Computed values

Formula  Space group  System  Theory  Remark  Result  expt.
InGaP2  P3m1  -  GGA-PBEsol  -  formation energy -0.26 eV per atom  -
Ti2PtPdSi2  Pmn21  -  r²SCAN  -  lattice constant a 3.785 Å; lattice constant b 6.346 Å; lattice constant c 7.366 Å; density 8.511 g/cm³; mean distance to the nearest neighbour 2.479 Å; shortest distance between two atoms 2.396 Å  -
trigonal NiPdSi  P31m  Cu(Si) defect (next to 3 Ni and 6 Pd), 1-in-9 replacement  DFT-LDA  -  density of states within about 0.4 eV of the Fermi level 0.371 states/eV per atom  -
L12 FeNi3  -  Cr(Fe) defect, 1-in-8 replacement  GGA-PBE  -  lattice constant a 3.545 Å; mean distance from the doped site to its 12 nearest neighbours 2.517 Å; change in volume per atom 0.104 %  -
rhombohedral MgGaAlO4  R3m  N(O) defect (next to 1 Ga and 3 Mg), x_N = 25%  SCAN  -  net spin moment of the cell 1 μB; largest spin moment on one atom 0.733 μB  -
TaTe4 (tantalum tetratelluride)  -  (110)-oriented film, ~9 Å thick, outermost Te replaced by S  GGA-PBEsol  -  density of states within about 0.2 eV of the Fermi level 0.468 states/eV per atom  -
zinc blende cadmium(II) selenide  F-43m  (110) facet, d_slab = 11.0 Å  MS2  -  ionization energy 5.83 eV  CdSe (phase not stated): ionisation energy = 6.62 eV (single crystal, (110) face, 1x1 surface)
trigonal LiNaS2  P3m1  -  SCAN  doubtful: it includes the strain energy of another functional's geometry  formation energy -1.04 eV per atom  -
tetragonal SnTi2N3Br  P4/mmm  (110) facet, d_slab = 8.6 Å  PET-OMat-S (machine-learned potential)  -  surface energy -0.31 J/m²  -
monoclinic Zn5Mg3Te8  Cm  -  GGA-PBEsol  -  electron effective mass 0.11 electron masses  -
rhombohedral W2TaN3  R32  V(Ta)^0 defect, supercell size: 24 atoms, reference: pure elements  PET-OMat-S (machine-learned potential)  -  formation energy 0.45 eV  -
SnGe4SeTe4  Cm  P substituting for Te (site 4 of 4), 1 in 12  r2SCAN+rVV10  -  lattice constant a 7.111 Å; lattice constant b 4.162 Å; lattice constant c 17.94 Å; mean distance from the doped site to its 3 nearest neighbours 2.480 Å; change in volume per atom -3.448 %  -
TiSi3O8  Immm  F substituting for O (site 2 of 3), 1 in 24  GGA-PBEsol  -  lattice constant a 5.588 Å; lattice constant b 5.981 Å; lattice constant c 6.197 Å; mean distance from the doped site to its 3 nearest neighbours 1.994 Å; change in volume per atom 0.548 %  -
tetragonal CoScLiH5  P4/nmm  V(H)^0 defect (3-fold site), supercell size: 32 atoms, reference: pure elements  GGA-PBE  -  formation energy 0.64 eV  -
tetragonal Ti2Zr2HfN5  I4/mmm  Cl(N) defect (next to 1 Ti and 5 Zr), x_Cl = 20%  TPSS  doubtful: the average over energy may be far from the value at the Fermi level itself, and can even change the other way  density of states within about 0.4 eV of the Fermi level 0.390 states/eV per atom  -
β-plumbous oxide  -  two-dimensional (2D) nanosheet, 3L  PBE0@PBE  -  computed band gap 3.92 eV  bulk PbO (massicot, Pbcm): band gap = 2.8 eV
hexagonal InTaS2  P-6m2  (11-20) facet, d_slab = 8.3 Å  GGA-PBEsol  -  work function 4.21 eV  -
rhombohedral PbTl  R-3m  Ga(Tl) defect, x_Ga = 25%  DFT-LDA  -  density of states within about 0.4 eV of the Fermi level 0.438 states/eV per atom  -
rhombohedral Cu3AgPt  R3m  (11-20) facet, d_slab = 8.2 Å  AM05  -  work function 4.16 eV  -
ZnCdO2  -  (110) film, about 9 Å thick ({100} on the underlying cubic axes)  GGA-PBEsol  doubtful  density of states within about 0.2 eV of the Fermi level 0.051 states/eV per atom  -
TiNbGe2  Cmmm  (010) surface, 9.4 Å film  WC  doubtful: it includes the strain energy of another functional's geometry  surface energy 1.21 J/m²  -
trigonal B2NP  P3m1  -  GGA-PBE  -  volume 8.8 Å³ per atom  -
SnSiO4  C2221  -  DFT-LDA  doubtful: it includes the strain energy of another functional's geometry  formation energy -2.35 eV per atom  -
cubic Mn (elemental manganese)  Fm-3m  -  GGA-PBE  doubtful  volume 10.8 Å³ per atom  Mn (I-43m): volume = 12.20 Å³/atom (diffraction)